Calculated properties

BiFeS3 in R3m (at 4 GPa) was studied in SevenNet-0 (machine-learned potential) (remark: doubtful: it relaxed to a cell whose proportions differ from the given one's by over 8%), where its volume equals 18.2 Å³ per atom.
CuPt-ordered InAlP2 in R3m was studied in PBE0@PBE, where its calculated smallest direct gap equals 2.794 eV. Experimentally, Al0.5In0.5P (alloy, F-43m) has a smallest direct gap of 2.69 eV (film, 5 K).